Computed values

When NaNbO2 (space group P63/mmc) is calculated with PBEsol, the average volume per atom is 11.0 Å³/atom. In experiments on it, the volume is 11.01 Å³/atom (diffraction). When SnPb3Cl8 (space group Cm) is calculated with PBEsol, the ΔHf is -1.16 eV/atom. We ran PBEsol+DMFT on AgAl₂Pt₂Ru (space group No. 115) and found that its largest paramagnetic-state d-shell local moment at long times is 0.562 Bohr magnetons, its highest instantaneous on-site magnetic moment of the d electrons is 1.699 Bohr magnetons and its quasiparticle mass renormalization is 1.380. We ran HSE06 on AsCuNa₂ (space group No. 63) (uniaxial strain ∥ [001]: +1%) and found that its a-axis length is 8.830 angstrom, its b-axis lattice constant is 7.154 angstrom, its unit cell dimension c is 5.392 angstrom, its crystal density is 3.597 g/cc, its nearest-neighbor distance averaged over all atoms is 2.674 angstrom and its minimum distance from As to its nearest neighbors is 2.338 angstrom. When BAl2N3 (space group Imm2) is calculated with r2SCAN, the a-axis length is 2.912 angstrom, the b-axis lattice constant is 8.727 angstrom, the unit cell dimension c is 4.171 angstrom, the crystal density is 3.346 g/cc, the nearest-neighbor distance averaged over all atoms is 1.693 angstrom and the average distance from B to its 4 nearest neighbors is 1.647 angstrom. When C₄InScZr₂ (space group No. 65) is calculated with PBEsol, the average DOS within approximately ±0.2 eV of the Fermi level is 0.536 states/eV per atom, the Voigt–Reuss–Hill shear modulus is 93.14 GPa, the VRH-averaged elastic modulus E is 240.5 GPa, the Voigt-Reuss-Hill Poisson ratio ν_VRH is 0.291, the polycrystalline longitudinal sound velocity is 7.083 km/s and the shear sound speed (polycrystalline) is 3.844 km/s. When Ca₂IP (space group No. 164) is calculated with r2SCAN, the crystal density is 3.214 g/cc, the nearest-neighbor distance averaged over all atoms is 3.011 angstrom, the a-axis length is 4.234 angstrom, the unit cell dimension c is 7.921 angstrom and the mean distance d_avg of the 3 nearest atoms from the Ca site is 2.850 angstrom. We ran PET-OMAD-S (machine-learned potential) on GeSi₃Sn₂ (space group No. 119) (+2% isotropic strain within the (001) plane) and found that its average volume per atom is 25.4 Å³/atom. When CaNi₃Si₆Sr₂ (space group No. 12) is calculated with r2SCAN, the average DOS within approximately ±0.4 eV of the Fermi level is 0.330 states/eV per atom, the maximum phonon frequency at Γ (simulation cell) is 363.7 cm^-1 and the enthalpy of mixing ΔH_mix from the R-3m end members SrNiSi₂ and CaNiSi₂ is 4.895 meV per atom. We ran HISS on Sc3IrRuTl (space group I4/mmm) and found that its average DOS within approximately ±0.4 eV of the Fermi level is 0.199 states/eV per atom, its maximum phonon frequency at Γ (simulation cell) is 358.6 cm^-1 and its enthalpy of mixing ΔH_mix from the P4/mmm end members Sc₃Ru₂Tl and Sc₃Ir₂Tl is -32.76 meV per atom. When Mo₄SeTe₇ (space group No. 8) is calculated with r2SCAN+rVV10, the a-axis length is 28.84 angstrom, the b-axis lattice constant is 3.511 angstrom, the unit cell dimension c is 6.080 angstrom, the crystal density is 7.483 g/cc, the nearest-neighbor distance averaged over all atoms is 2.674 angstrom and the ∠(a, c) of the conventional cell is 102.1 deg. When α-SnS (space group Pnma) is calculated with PBEsol (remark: doubtful: it relaxed to a cell whose proportions differ from the given one's by over 8%), the average volume per atom is 23.3 Å³/atom. When it is measured, the volume is 24.54 Å³/atom (diffraction).